Computed values

zinc blende gallium(III) nitride, -0.8% isotropic strain within the (001) plane by r²SCANh → calculated smallest valence-to-conduction band gap at the same k-point 2.867 eV; vs experiment: unstrained GaN (zincblende, F-43m): band gap = 3.23 eV (direct, modulated photoreflectance)
Al3 Ga4 N7 (R3m) by HISS → calculated smallest valence-to-conduction band gap at the same k-point 4.445 eV, hole conductivity effective mass (directional harmonic mean) 0.705 m0
2H-molybdenum(IV) telluride, under +1.5% shear between [1-100] and [0001] by GW (G0W0@PBEsol) → calculated smallest valence-to-conduction band gap at the same k-point 1.275 eV; vs experiment: unstrained MoTe2 (P63/mmc): smallest direct gap = 1.06 eV (spectroscopic ellipsometry)
Al1 B3 P4 (Cm), +0.8% isotropic strain within the (010) plane by M06-SX → calculated smallest valence-to-conduction band gap at the same k-point 1.517 eV
Cd2 Mg1 O6 Zn3 (P1) by r²SCAN+D3(BJ) → calculated smallest valence-to-conduction band gap at the same k-point 0.954 eV
Br1 Cl1 Cu1 Li4 N1 (Imm2), -1% isotropic strain within the (010) plane by GW (G0W0@r²SCAN) → calculated smallest valence-to-conduction band gap at the same k-point 2.028 eV
Cd2 Hg1 Mg1 S4 (Pm) by r²SCAN+D4 → calculated smallest valence-to-conduction band gap at the same k-point 1.532 eV
3R-YCuO<sub>2</sub>, under +1.5% shear between [11-20] and [1-100] by TASK → calculated smallest valence-to-conduction band gap at the same k-point 3.588 eV
half-Heusler TaIrGe, -2% isotropic strain within the (110) plane by hybrid DFT (HSE06) → calculated smallest valence-to-conduction band gap at the same k-point 2.346 eV
Al1 As4 In4 P1 (Imm2) by r²SCAN+rVV10 → calculated smallest valence-to-conduction band gap at the same k-point 0.693 eV
I4 Li2 Sr1 (C2/m), in the unit cell of Li<sub>2</sub>CaI<sub>4</sub> by GW (G0W0@r²SCAN) → calculated smallest valence-to-conduction band gap at the same k-point 6.427 eV
Sb2 Sn1 Te4 (R-3m), uniaxial [1-100] strain of -0.5% by hybrid DFT (HSE06) → calculated smallest valence-to-conduction band gap at the same k-point 0.539 eV
Al1 B2 N2 P1 (I-4m2), uniaxial [110] strain of -3% by hybrid DFT (HSE06) → calculated smallest valence-to-conduction band gap at the same k-point 2.216 eV
Cd3 Hg1 S1 Te3 (P3m1), -1.5% [11-20] uniaxial strain, lateral dimensions fixed by SOGGA11-X → calculated smallest valence-to-conduction band gap at the same k-point 2.095 eV, total energy per atom referenced to zero strain 1.966 meV per atom, stress along the uniaxial loading direction (positive for tension) -1.059 GPa
Cd1 Mg2 Se4 Zn1 (Amm2) by r²SCANh+SOC → calculated smallest valence-to-conduction band gap at the same k-point 2.575 eV
Al6 As1 P3 Sb2 (P3m1) by r²SCAN0 → calculated smallest valence-to-conduction band gap at the same k-point 2.243 eV
Ge2 Pb1 Te3 (Cm) by hybrid DFT (HSE06) → calculated smallest valence-to-conduction band gap at the same k-point 1.239 eV
Li1 N1 Pb1 (P6<sub>3</sub>mc) by DD-r²SCANH → calculated smallest valence-to-conduction band gap at the same k-point 2.062 eV
Cl2 F4 Rb2 Zr1 (C2/m), in the unit cell of Rb<sub>2</sub>TiF<sub>4</sub>Cl<sub>2</sub> by TM → calculated smallest valence-to-conduction band gap at the same k-point 5.123 eV
Al1 As1 Ga4 P4 (I-4m2) by hybrid DFT (HSE06) → calculated smallest valence-to-conduction band gap at the same k-point 2.111 eV, hole conductivity effective mass (directional harmonic mean) 0.260 m0
elemental phosphorus (P2/m), +1% [010] uniaxial strain, lateral dimensions fixed by rVV10 → calculated smallest valence-to-conduction band gap at the same k-point 0.223 eV; vs experiment: unstrained P (black phosphorus, Cmce): band gap = 0.3 eV (bulk)
Ga1 In1 P1 Sb1 (Pmm2) by mBJ → calculated smallest valence-to-conduction band gap at the same k-point 0.400 eV
monoclinic HfO2 (P21/c), at 4 GPa by hybrid DFT (HSE06) → calculated smallest valence-to-conduction band gap at the same k-point 5.812 eV; vs experiment: HfO2 (monoclinic, P21/c) at ambient pressure: smallest direct gap = 5.61 eV (powder, 300 K, diffuse reflectance)
magnesium aluminum oxide spinel (Fd-3m), +1.6% [110] uniaxial strain, lateral dimensions fixed by hybrid DFT (HSE06) → calculated smallest valence-to-conduction band gap at the same k-point 6.985 eV
silicon mononitride (Pnnm) by hybrid DFT (HSE06) → calculated smallest valence-to-conduction band gap at the same k-point 3.365 eV
calcium disulphide (I4/mcm), in the unit cell of BaS<sub>2</sub> by hybrid DFT (HSE06) → calculated smallest valence-to-conduction band gap at the same k-point 2.701 eV
Hg1 S2 Sn1 (P-3m1) by sX-LDA (remark: doubtful: the gap is so narrow that the bands may be crossed or inverted) → calculated smallest valence-to-conduction band gap at the same k-point 0.654 eV
Ba3 Bi2 O8 (R-3m) by DFT (LDA) → calculated smallest valence-to-conduction band gap at the same k-point 1.367 eV
Cd1 Mg2 Se6 Zn3 (P3m1) by r²SCAN+D4 → calculated smallest valence-to-conduction band gap at the same k-point 1.835 eV
Ca1 Sr1 Te2 (R-3m) by DD-PBE0 → calculated smallest valence-to-conduction band gap at the same k-point 3.487 eV
O1 Rb2 Se2 Zn2 (C2/m), uniaxial [100] strain of +1% by hybrid DFT (HSE06) → calculated smallest valence-to-conduction band gap at the same k-point 2.984 eV
Ga2 In1 N4 Y1 (I-4) by mBEEF → calculated smallest valence-to-conduction band gap at the same k-point 1.981 eV